ordered ZnS₀.₂Se₀.₆Te₀.₂ (space group Imm2), (0 1 0) face, 6.0 Å film by DFT (PBEsol) => CBM depth below vacuum 3.75 eV
ordered W₀.₅Mo₀.₅S₂ (space group Cm), nanosheet, 1 layer by HSE06@PBE => CBM depth below vacuum 3.63 eV
SrCd2As2 (space group P-3m1), (0001) surface, 14.7 Å film by PBE+D3 => CBM depth below vacuum 3.82 eV
BiTlSeTe (space group R3m), (11-20) face, 8.7 Å film by DFT (PBE) => CBM depth below vacuum 3.69 eV
ordered SnPtS₁.₅Se₂.₅ (space group Pm), nanosheet, 2 layers by rVV10 (remark: doubtful) => CBM depth below vacuum 4.93 eV
Ga₆TeSe₅ (space group Cm), nanosheet, 1 layer by DFT-LDA (remark: doubtful) => CBM depth below vacuum 3.83 eV
black arsenic, nanosheet, 2 layers by r2SCAN+rVV10 => CBM depth below vacuum 4.05 eV
GaTaO₄ (gallium tantalate) (space group I4₁/amd), (1 1 0) face, 4.5 Å film by r2SCAN+D3(BJ)+SOC => CBM depth below vacuum 5.24 eV
wurtzite AlAs (space group P63mc), (10-10) surface, 6.9 Å film by DFT-LDA => CBM depth below vacuum 3.91 eV [experiment: AlAs (F-43m): electron affinity = 3.5 eV (approximate value)]
ordered In₀.₅Ga₀.₅S₀.₅Se₀.₅ (space group R3m), nanosheet, 3 layers by PBE+D3 (remark: doubtful: the cell may not be fully relaxed) => CBM depth below vacuum 4.84 eV
beta-silicon carbide, (1 1 0) face, 6.2 Å film, hydrogen-capped by HSE06@PBE => CBM depth below vacuum 2.35 eV
HfO₂ (hafnium oxide), (101)-oriented film, about 9 Å thick, with S for the outermost O by DFT (PBEsol) => CBM depth below vacuum 4.71 eV
ordered W₀.₅Mo₀.₅Se₂ (space group Cm), nanosheet, 2 layers by PBE+D3(BJ) (remark: doubtful) => CBM depth below vacuum 3.88 eV
alpha-PbO2-type titanium dioxide, (1 0 0) face, 9.2 Å film by revPBE => CBM depth below vacuum 5.21 eV [experiment: TiO2 (phase not stated): electron affinity = 4.1 eV]
ZnO (zinc oxide) (space group F-43m), (1 1 0) face, 4.9 Å film by PBE0@PBE => CBM depth below vacuum 3.93 eV [experiment: ZnO (wurtzite, P63mc): electron affinity = 4.57 eV (298 K)]
KAuS (space group Cmcm), (100) surface, 15.7 Å film by HSE06@PBE => CBM depth below vacuum 2.08 eV
Hf₃S₅Te, nanosheet by HSE06 hybrid DFT => CBM depth below vacuum 4.76 eV
chalcopyrite silver gallium telluride, (1 1 0) face, 8.9 Å film by HSE06@PBE => CBM depth below vacuum 3.68 eV
SnTiSe₄ (space group Imma), (1 1 0) face, 5.2 Å film by DFT (PBEsol) => CBM depth below vacuum 5.16 eV
SiGe (space group Ama2), (100) surface, 9.8 Å film, hydrogen-capped by SCAN => CBM depth below vacuum 3.46 eV
Al₂AsBi (space group P3m1), (11-20) face, 8.5 Å film by DFT (PBEsol) => CBM depth below vacuum 3.80 eV
wurtzite cadmium sulfide, (10-10) face, 7.3 Å film by PBE+D3 => CBM depth below vacuum 4.37 eV [experiment: CdS (P63mc): electron affinity = 4.8 eV (single crystal, photoemission)]
anticotunnite sodium sulfide, (0 0 1) face, 8.3 Å film by DFT (PBEsol) => CBM depth below vacuum 1.90 eV
MgCdZnO3 (space group P3m1), (11-20) surface, 9.4 Å film by DFT (PBE) => CBM depth below vacuum 4.26 eV